Calculated properties

1. Nb6CN2 in P-31m, (10-10) surface, 18.4 Å film: HSE06 hybrid DFT calculated energy band gap 0.00 eV
2. CuInS2 in Pnma, #62, (100) surface plane, 6.4 Å thick: r2SCAN meta-GGA calculated energy band gap 1.56 eV; vs measured: bulk CuInS2 (chalcopyrite, I-42d): band gap = 1.55 eV
3. LaSnSbO6 in P312, #149, (11-20) surface plane, 5.3 Å thick: HSE06 hybrid DFT calculated energy band gap 3.99 eV
4. Ti4InBiN2 in P-6m2, #187, (11-20) surface plane, 4.8 Å thick: DFT (PBEsol) calculated energy band gap 0.00 eV
5. Y2Al in Pnma, #62, (001) surface plane, 4.7 Å thick: r2SCAN meta-GGA calculated energy band gap 0.00 eV
6. CoAg2Cu2 in Fmmm, #69: PBEsol+DMFT calculated energy band gap 0.00 eV
7. Pt2Ni8Ga in C2/m, #12, (110) surface plane, 6.9 Å thick: HISS calculated energy band gap 0.00 eV
8. BaAgSi, slab cut parallel to the (11-20) plane, with a thickness of about 11 Å, orientation given in the ordered crystal's own axes: HSE06 hybrid DFT calculated energy band gap 0.00 eV
9. La2Pd2Cu in Immm, (100) surface, 9.1 Å film: HISS+SOC calculated energy band gap 0.00 eV
10. V9Ir in C2/m, #12, (010) surface plane, 8.4 Å thick: HSE06 hybrid DFT calculated energy band gap 0.00 eV
11. orthorhombic AgInSe2, (010) surface plane, 17.1 Å thick: TASK calculated energy band gap 1.56 eV; vs measured: bulk AgInSe2 (chalcopyrite, I-42d): band gap = 1.24 eV
12. RuRhPtAl3 in Amm2, #38, (010) surface plane, 8.3 Å thick: HSE06 hybrid DFT calculated energy band gap 0.00 eV
13. PdGeS3 in Cmc2_1, #36, nanosheet, 1 monolayer: HSE06 hybrid DFT calculated energy band gap 1.90 eV
14. MnCo5Zn2 in I4/mmm, (100) surface, 6.0 Å film: HSE06 hybrid DFT calculated energy band gap 0.00 eV
15. GeSe in R-3m, #166, nanosheet, 1 monolayer: HSE06 hybrid DFT calculated energy band gap 3.03 eV; vs measured: GeSe (Pnma): band gap = 1.26 eV (nanostructure, 4 layers, diffuse reflectance)
16. Zn4TeSSe2 in Pm, #6: HSE06@PBE calculated energy band gap 1.64 eV
17. Ba2NiF6 in P-3m1, #164: DFT (PBEsol) calculated energy band gap 1.66 eV
18. MoInO4 in P2_1/c, #14: HSEsol calculated energy band gap 0.73 eV
19. La3Bi2S in P-3m1, (11-20) surface, 8.9 Å film: r2SCAN meta-GGA calculated energy band gap 0.00 eV
20. Ge5SiC2 in Pm, #6: r2SCAN meta-GGA calculated energy band gap 0.00 eV
21. RhPtNiGa in F-43m, #216, (110) surface plane, 6.3 Å thick: r2SCAN meta-GGA calculated energy band gap 0.00 eV
22. TaNb2C2 in R-3m, #166, (11-20) surface plane, 7.8 Å thick: HSEsol+SOC calculated energy band gap 0.00 eV
23. AgGaSTe in Cc, #9: HISS calculated energy band gap 1.99 eV
24. Ti3Al in I4/mmm, #139, (100) surface plane, 7.9 Å thick: DFT (PBEsol) calculated energy band gap 0.00 eV; vs measured: bulk Ti3Al (P63/mmc): band gap = 0 eV (metallic, no gap)